Crystal  Symmetry  Case  Method  Remark  Result  measured
Y2In4O9 (yttrium indium oxide)  Cm, no. 8  -1% (001) biaxial strain  HSE  -  calculated smallest direct gap 3.225 eV  -
cubic MoC  Fm-3m, no. 225  -  PBEsol+DMFT  -  largest lasting moment of a d shell in the paramagnet 0.102 μB; largest instantaneous moment of a d shell 1.734 μB; mass enhancement of the quasiparticles 1.108  -
TaPt2Pd intermetallic  Pmmn, no. 59  -  MS-B86bl  doubtful: it includes the strain energy of another functional's geometry  energy of formation -0.73 eV/atom  -
VW3Se8  Pmm2  -1.5% biaxial strain in the (010) plane  HSE06+D3(BJ)  -  density of states within about 0.4 eV of the Fermi level 0.171 states/eV per atom  -
Al4ZnAs4S  R3m, no. 160  -  GGA-PBEsol  doubtful  mean electron mass 0.16 m_e  -
C14H14Cl2ZnN2O  P-1, no. 2  -  rVV10  -  volume 10.6 Å³/atom  volume 11.29 Å³/atom (293 K, diffraction)
ordered Mo0.5W0.5N2  P-6m2, no. 187  +3% (11-20) biaxial strain  GGA-PBEsol  -  volume 9.8 Å³/atom  -
Ga2In2NAs3  P3m1, no. 156  -  r²SCAN  -  volume 22.6 Å³/atom  -
Ca2SiS4  P2_1/m, no. 11  -  HSE  -  calculated band gap 3.58 eV  -
CrTa4NbGe6 (chromium tantalum niobium germanide)  P2/m, no. 10  -  PBEsol+SOC  -  calculated band gap 0.00 eV  -
Zr8Co3Cu intermetallic  C222, no. 21  +1% (010) biaxial strain  GGA-PBEsol  -  density of states within about 0.4 eV of the Fermi level 1.210 states/eV per atom; energy relative to the unstrained cell 1.153 meV/atom; mean in-plane stress, positive in tension 0.983 GPa  -
C10H12N2O8S2  P-1, no. 2  external pressure of 2 GPa  PET-OMAD-S+D3(BJ) (machine-learned potential)  -  volume 9.1 Å³/atom  C10H12N2O8S2 (P-1) at ambient pressure: volume 10.53 Å³/atom (diffraction)
HfTaSnTe6  P3m1  +3% uniaxial strain along [1-100]  r²SCAN+D3(BJ)  -  volume 30.6 Å³/atom  -
HgAsSb  P4/nmm, no. 129  -  WC  -  density of states within about 0.2 eV of the Fermi level 0.374 states/eV per atom  -
VNi2Te6 (vanadium nickel telluride)  C2/m, no. 12  external pressure of 6 GPa  rVV10  -  net moment 0.17 μB/atom  -
HgZnCdMgTe4  Pmm2, no. 25  [010] axis strained uniaxially by -1%  GGA-PBEsol  -  hole mass (harmonic mean over directions) 0.173 m_e; energy relative to the unstrained cell 0.479 meV/atom; uniaxial stress, positive in tension -0.444 GPa  -